{"formula": "EuCuGa2", "sg": "Cmcm", "xc": "DFT (PBEsol)", "volume [Å³ per atom]": 19}
{"formula": "Mg2LaPt", "sg": "Cmcm", "xc": "DFT (PBEsol)", "volume [Å³ per atom]": 23}
{"formula": "Sc3Te", "sg": "Cmcm, no. 63", "xc": "AM05", "volume [Å³ per atom]": 23}
{"formula": "rocksalt strontium selenide", "sg": "Fm-3m, no. 225", "experimental value": "volume = 30.23 Å³/atom (diffraction)", "xc": "DFT (r2SCAN)", "volume [Å³ per atom]": 31}
{"formula": "Al5Ni4Rh", "sg": "P4/mmm, no. 123", "xc": "PET-OMAD-S (machine-learned potential)", "volume [Å³ per atom]": 12}
{"formula": "BiSnIn2Au2", "sg": "R3m, no. 160", "xc": "DFT (PBEsol)", "volume [Å³ per atom]": 25}
{"formula": "RhRu5", "sg": "C2/m, no. 12", "xc": "PET-OMat-S (machine-learned potential)", "volume [Å³ per atom]": 14}
{"formula": "Co6V2MnGe3", "sg": "Immm, no. 71", "xc": "DFT (r2SCAN)", "volume [Å³ per atom]": 12}
{"formula": "NiPd3Pt4Bi8", "sg": "P-3m1", "xc": "DFT (r2SCAN)", "volume [Å³ per atom]": 22}
{"formula": "silver niobate", "sg": "P21/c, no. 14", "experimental value": "AgNbO3 (Pbcm): volume = 12.15 Å³/atom (292 K, diffraction)", "xc": "SevenNet-0 (machine-learned potential)", "volume [Å³ per atom]": 13}
{"formula": "Pd8Pt4Ti3Zr", "sg": "I4/mmm, no. 139", "xc": "PET-OMAD-S (machine-learned potential)", "volume [Å³ per atom]": 15}
{"formula": "SnLi2S3", "sg": "Cc, no. 9", "experimental value": "SnLi2S3 (C2/c): volume = 18.06 Å³/atom (296 K, diffraction)", "xc": "DFT (r2SCAN)", "volume [Å³ per atom]": 22}
{"formula": "In2Ce2La", "sg": "Imm2, no. 44", "xc": "PET-OMat-S (machine-learned potential)", "volume [Å³ per atom]": 30}
{"formula": "Co3PdNi", "sg": "Cmcm", "xc": "DFT (PBEsol)", "volume [Å³ per atom]": 11}
{"formula": "Al8P5Bi3", "sg": "Pm, no. 6", "xc": "hybrid DFT (HSE06)", "volume [Å³ per atom]": 24}
{"formula": "InAg6Sb", "sg": "I4/mmm, no. 139", "xc": "DFT (PBEsol)", "volume [Å³ per atom]": 19}
{"formula": "LiVF6", "sg": "C2/m", "xc": "hybrid DFT (HSE06)", "volume [Å³ per atom]": 14}
{"formula": "PtCaP", "sg": "P-6m2, no. 187", "xc": "DFT (r2SCAN)", "volume [Å³ per atom]": 20}
{"formula": "CuAu5", "sg": "P4/mmm, no. 123", "xc": "DFT (r2SCAN)", "volume [Å³ per atom]": 17}
{"formula": "Ti7FeCo5", "sg": "Cm", "xc": "DFT (PBEsol)", "volume [Å³ per atom]": 13}
{"formula": "SnAg8", "sg": "I4/mmm, no. 139", "xc": "vdW-DF2", "volume [Å³ per atom]": 21}
{"formula": "SrBaH2Br4", "sg": "Pm, no. 6", "xc": "vdW-DF2", "volume [Å³ per atom]": 30}
{"formula": "Li3Ge", "sg": "Immm", "xc": "DFT (r2SCAN)", "volume [Å³ per atom]": 15}
{"formula": "Sn4CuCo3Ag2Ni6", "sg": "Cm, no. 8", "xc": "DFT (PBEsol)", "volume [Å³ per atom]": 13}